Calculated properties

Q: What does DFT (PBEsol) give for Sn4Ge3Si5 in Cm?
A: The V/N is 26.6 Å³ per atom.

Q: What does DFT (PBEsol) give for AlMn2Sb3 in P-6m2 (pressure: 9 GPa) (remark: doubtful)?
A: The electronic density of states near the Fermi level (within about 0.2 eV) is 0.556 states/eV per atom.

Task: estimate the HSE06+D3(BJ) result for NaCuO in I4/mmm.
Answer: calculated band gap 2.65 eV

Q: What does HSE06@PBE give for MgZnO2 in P3m1 (at 16 GPa)?
A: The calculated band gap is 3.36 eV.
Experiment gives Mg0.5Zn0.5O (alloy) a band gap of 4.5 eV (film).

Q: What does DFT (PBE) give for Al2CuNi in P4/mmm?
A: The C33 is 170.4 GPa and the C44 is 106.5 GPa.

Task: estimate the DFT (PBEsol) result for SnHfZn2O6 in R3.
Answer: G_VRH 78.82 GPa, E_VRH 207.0 GPa, C11 313.7 GPa, C12 148.3 GPa and C13 125.4 GPa

Task: estimate the GW (G₀W₀@LDA) result for barium hafnium sulfide in P3m1.
Answer: calculated direct gap Eg,dir 2.713 eV

Q: What does r2SCAN meta-GGA give for lead zirconate titanate 50/50 in R3m (remark: doubtful: it includes the strain energy of another functional's geometry)?
A: The energy relative to the I4mm phase is -0.68 meV per atom.

Task: estimate the PBE+D3(BJ) result for Mo2V2O11 in R-3m.
Answer: V/N 14.1 Å³ per atom

Task: estimate the rev-vdW-DF2 result for trigonal GST147 (-1.5% isotropic strain within the (0001) plane).
Answer: a-axis lattice constant 4.238 Å, c lattice constant 24.05 Å, ρ 6.450 g cm⁻³, mean nearest-neighbour (NN) spacing 3.016 Å, min. Sb–1NN distance 3.008 Å and maximum distance from Sb to its first-shell neighbors 3.180 Å
Experiment gives unstrained GeSb4Te7 (hexagonal, P-3m1) a = 4.21, c = 23.65 Å. Experiment gives unstrained GeSb4Te7 (trigonal, P-3m1) a density of 6.503 g/cm³ (calculated from lattice parameters).

Task: estimate the MACE-MPA-0 (machine-learned potential) result for cubic CsMnF3 in Pm-3m (remark: not the ground state).
Answer: compression modulus 54 GPa

Task: estimate the rev-vdW-DF2 result for Sn3SSe5 in P3m1 (fixed Pt3SSe5 cell).
Answer: mean nearest-neighbour (NN) spacing 2.641 Å and average Sn-site bond length (6 nearest neighbors) 2.647 Å

Q: What does DFT (PBEsol) give for Zn3Ca2Ba2HgO8 in P4/mmm (-0.8% uniaxial deformation along [100])?
A: The electronic density of states near the Fermi level (within about 0.4 eV) is 0.134 states/eV per atom, the energy relative to the unstrained structure is 0.340 meV per atom and the uniaxial tensile stress (negative in compression) is -0.789 GPa.

Q: What does DFT-LDA give for Ru in Fm-3m?
A: The electronic density of states near the Fermi level (within about 0.4 eV) is 1.109 states/eV per atom.

Task: estimate the DFT (PBE) result for AuCuSn2 in P-3m1.
Answer: a-axis lattice constant 4.310 Å, c lattice constant 5.335 Å, ρ 9.635 g cm⁻³, mean nearest-neighbour (NN) spacing 2.719 Å, min. Sn–1NN distance 2.770 Å and maximum distance from Sn to its first-shell neighbors 2.880 Å
Measurements on it find a = 4.26, c = 5.269 Å (single crystal, X-ray diffraction).

Task: estimate the r2SCAN meta-GGA result for a sheet of lithium gallium ditelluride (fixed InGaTe2 cell).
Answer: electronic density of states near the Fermi level (within about 0.2 eV) 0.760 states/eV per atom

Task: estimate the DFT (PBEsol) result for titanium orthosilicate in C2 (+2% biaxial (001) strain at constant perpendicular cell length).
Answer: mean nearest-neighbour (NN) spacing 1.684 Å, min. O–1NN distance 1.627 Å and maximum distance from O to its first-shell neighbors 1.825 Å

Q: What does DFT (PBEsol) give for antiperovskite GaFe3N (spin-polarized, FM)?
A: The degree of spin polarisation around EF is -24.35 % and the maximum local spin moment is 1.707 μ_B.

Task: estimate the PBE+D3(BJ) result for MoWSe2Te2 in P-6m2 (-2.25% isotropic strain within the (0001) plane).
Answer: energy relative to the unstrained structure 14.35 meV per atom and average in-plane normal stress (+ tensile, − compressive) -4.781 GPa

Task: estimate the DFT (PBEsol) result for AgNi2Ti in Fm-3m.
Answer: formation energy -0.16 eV/atom

Task: estimate the SCAN result for a sheet of Pt3TeSSe4 (remark: doubtful).
Answer: electron affinity (EA) 4.57 eV

Q: What does DFT (PBE) give for ZnCa2O3 in Immm?
A: The formation energy is -2.37 eV/atom.

Task: estimate the DFT (PBE) result for Co3S4 in Fd-3m (-1.5% uniaxial strain along [001]).
Answer: electronic density of states near the Fermi level (within about 0.4 eV) 0.604 states/eV per atom

Q: What does MACE-MPA-0 (machine-learned potential) give for NbTa2C3 in P-3m1 (remark: without LO-TO splitting)?
A: The maximum zone-center phonon frequency (no LO-TO splitting) is 627 1/cm.